Computed values

Compound; Symmetry; Case; Functional; Remark; Volume per atom [Å³ per atom]; measured
spinel MnCr2S4; Fd-3m; -; DFT (PBE); not the ground state; 18.5; volume 18.45 Å³/atom (diffraction)
monoclinic Y2ScInN4; C2/m; under biaxial strain of +1% in the (100) plane; DFT (PBE); -; 13.7; -
monoclinic NaFeSn2O6; C2/c; under biaxial strain of -1.6% in the (001) plane; DFT (PBEsol); not the ground state; 13.7; -
hexagonal TaMoN2; P-6m2; -; PET-OMat-S (machine-learned potential); -; 10.6; -
hexagonal Ca3TiCAs2; P-6m2; -; SevenNet-l3i5 (machine-learned potential); doubtful: it relaxed to a cell whose proportions differ from the given one's by over 8%; 22.8; -
CuPt-ordered Ga2PAs; -; uniaxial strain ∥ [11-20]: +0.5%; MACE-MPA-0+D3(BJ) (machine-learned potential); -; 21.6; -
orthorhombic AgGaSeS; I212121; under biaxial strain of -1% in the (001) plane; DFT (PBEsol); -; 22.6; -
YPt2Si2; I4/mmm; -; PET-OMat-S (machine-learned potential); -; 17.3; -